Calculated properties

Q: What does DFT (PBE) give for a two-dimensional crystal of Zn₂In₂S₅ (biaxial strain ε_∥ = +1%) (remark: doubtful)?
A: The work function Φ is 3.97 eV.

Task: estimate the PET-OMat-S (machine-learned potential) result for FeCo₃B₄ (Pm).
Answer: bulk modulus B 291 GPa

Task: estimate the HSE06@PBE result for Na₂KSe₃ (Amm2).
Answer: computed minimum direct band gap 1.835 eV

As measured, unstrained Fe3TlTe3 (P63/m) has a volume of 22.84 Å³/atom (diffraction).
Q: What does DFT (PBE) give for Fe3TlTe3 (P63/m) (+1.6% uniaxial strain along [0001])?
A: The volume per atom is 23.7 Å3/atom.

Q: What does rigid-ion Morse (force field) give for ZrTi₃O₈ (C2/m)?
A: The volume per atom is 11.0 Å3/atom.

Task: estimate the DFT (PBE) result for Cd₃Hg₂S₃Se₂ (R3m) (biaxially strained by -0.5% in the (0001) plane) (remark: without LO-TO splitting).
Answer: highest-frequency Γ mode without LO–TO splitting 269 cm⁻¹

Task: estimate the HSE06 hybrid DFT result for MgZr₂O₅ (Cmcm) (5 GPa).
Answer: computed E_gap 6.13 eV

In experiments on unstrained PtSn4 (orthorhombic PtSn4 type, Ccce), the band gap is 0 eV (metallic, no gap).
Task: estimate the DFT (PBEsol) result for PtSn4 (Ccce) (-0.75% biaxial strain in the (001) plane).
Answer: computed E_gap 0.00 eV